Q: What does rSCAN give for GeBi2S2Te2 (I-4m2)?
A: The computed band gap is 0.00 eV.

Q: What does WC give for In4SbBi3 (Pmma) (+4.5% shear strain between [100] and [001]) (remark: doubtful)?
A: The E(ε) − E(0) is 2.357 meV/atom.

Task: estimate the DFT (LDA) result for KYCuO3 (Imm2) (fixed KScCuO3 cell).
Answer: average DOS within approximately ±0.2 eV of the Fermi level 0.140 states/eV per atom

Task: estimate the r2SCAN+D3(BJ) result for CsInSe3 (P2_1/c) (remark: doubtful: it includes the strain energy of another functional's geometry).
Answer: E_f -0.88 eV per atom

Q: What does HSEsol give for CuPbF6 (P-1) ([001], [100] shear strain component = +1.5%)?
A: The net magnetic moment μ is 0.12 μB/atom.

Q: What does DFT (PBE) give for tricesium bismuthide (P6_3/mmc)?
A: The E_f is -0.45 eV per atom.

Task: estimate the rSCAN result for ZrRuN2 (P3m1) (P = 10 GPa).
Answer: average DOS within approximately ±0.2 eV of the Fermi level 0.390 states/eV per atom

Q: What does DFT (PBE) give for Fe4Co8Ga3Si (R-3m)?
A: The E_f is -0.27 eV per atom.

Q: What does DFT (PBE) give for PtNi3 (C2/m) (FM)?
A: The a is 16.79 angstrom, the b lattice parameter is 2.646 angstrom, the c-axis length is 4.430 angstrom, the crystal density is 12.56 g cm⁻³, the mean distance to the closest neighbouring atom is 2.551 angstrom and the interaxial angle β in the conventional cell is 94.08 degrees.

Task: estimate the r2SCAN+rVV10 result for NbTiSe3Te (P3m1) (+1.5% equibiaxial strain in (0001), other strain components zero) (remark: doubtful: the average over energy may be far from the value at the Fermi level itself, and can even change the other way).
Answer: average DOS within approximately ±0.2 eV of the Fermi level 0.820 states/eV per atom

Q: What does PBEsol+D3 give for In3P2As (Imm2)?
A: The orientationally averaged effective hole mass (harmonic average) is 0.072 mₑ, the shear modulus (VRH average) is 29.18 GPa, the E_VRH is 76.04 GPa, the Poisson's ratio (Voigt–Reuss–Hill average) is 0.303 and the H_V (empirical estimate) is 4.407 GPa.

Q: What does LAK give for Mn2PtZn (P4mm) (remark: not the ground state)?
A: The average DOS within approximately ±0.2 eV of the Fermi level is 0.544 states/eV per atom, the average v_F is 3.781 10⁵ m/s, the degree of spin polarisation around E_F is -47.96 % and the largest local magnetic moment (spin contribution) is 3.685 μB.

Q: What does LDA (VWN) give for LiCuS (P6_3/mmc)?
A: The orientationally averaged effective hole mass (harmonic average) is 0.265 mₑ.

Task: estimate the DFT (r2SCAN) result for SnSi6C7 (R3m) (biaxial ε_∥ = -2%, (0001) plane).
Answer: relative change in the (0001) interplanar spacing 0.430 %

Task: estimate the PET-OMat-S (machine-learned potential) result for Sb2ScAlO6 (C2/m).
Answer: volume per atom 12.9 Å³ per atom

Task: estimate the DFT (PBE) result for half-Heusler LiMgAs (under uniaxial strain of +0.75% in the [001] direction).
Answer: lowest Γ-point phonon frequency excluding acoustic modes (imaginary reported as negative) 238.3 cm⁻¹, direction-averaged optical dielectric constant 7.957 and direction-averaged n(0) 2.821

Task: estimate the DFT (PBEsol) result for 21R-carborundum (under uniaxial strain of -0.75% in the [1-100] direction).
Answer: computed band gap 1.63 eV
In experiments on unstrained SiC (21R, R3m), the band gap is 2.85 eV (4 K).

Q: What does DFT (r2SCAN) give for ordered ZnSe0.5Te0.5 (Pm) (biaxial ε_∥ = -0.75%, (001) plane)?
A: The a is 7.150 angstrom, the b lattice parameter is 4.142 angstrom, the c-axis length is 10.23 angstrom, the crystal density is 5.545 g cm⁻³, the mean distance to the closest neighbouring atom is 2.496 angstrom and the d_min(Te–first shell) is 2.600 angstrom.

Q: What does DFT (PBEsol) give for CdP4 (P21/c) (+1.5% uniaxial strain along [001])?
A: The volume per atom is 20.2 Å³ per atom.
Experimentally, unstrained CdP4 (P21/c) has a volume of 20.67 Å³/atom (diffraction).

Task: estimate the DFT (r2SCAN) result for MnVN2Br2 (P-6m2) (biaxial ε_∥ = -0.75%, (0001) plane).
Answer: net magnetic moment μ 0.97 μB/atom

Q: What does DFT (PBE) give for ZrCrSb2 (P-3m1) (remark: not the ground state)?
A: The computed band gap is 0.00 eV.

Q: What does PBE+rVV10L give for Cd2WMoO8 (P2)?
A: The volume per atom is 12.8 Å³ per atom.

Task: estimate the DFT (PBE) result for Ti2AlC MAX phase (P63/mmc).
Answer: volume per atom 14.0 Å³ per atom

Task: estimate the DFT (LDA) result for ordered WS0.75Se1.25 (P3m1) (under uniaxial strain of +0.75% in the [0001] direction).
Answer: orientationally averaged effective hole mass (harmonic average) 0.712 mₑ

Q: What does DFT (PBE) give for NbW (Pm-3m)?
A: The volume per atom is 17.0 Å³ per atom.

Q: What does PBE+U give for RbV3NbO9 (Pmn21)?
A: The a is 3.886 angstrom, the b lattice parameter is 6.367 angstrom and the c-axis length is 15.14 angstrom.

Task: estimate the hybrid DFT (HSE06) result for ordered Mg0.5Hg0.5O (P3m1).
Answer: computed band gap 0.96 eV

Q: What does DFT (r2SCAN) give for PdCo2NiSi8 (C2/m)?
A: The volume per atom is 13.3 Å³ per atom.

Q: What does DFT (LDA) give for Mg2CdZn2O5 (R3m)?
A: The volume per atom is 12.4 Å³ per atom.

Task: estimate the LDA (VWN) result for Zr3Mn3Bi2 (R32) (FM).
Answer: computed band gap 0.00 eV

Q: What does SevenNet-0 (machine-learned potential) give for WTa2 (Fmmm)?
A: The E_f is -0.11 eV per atom.

Task: estimate the PBE0 result for digallium trisulfide (P-3m1).
Answer: computed band gap 1.59 eV
In experiments on Ga2S3 (α), the band gap is 3.42 eV (77 K, transmission and reflectivity).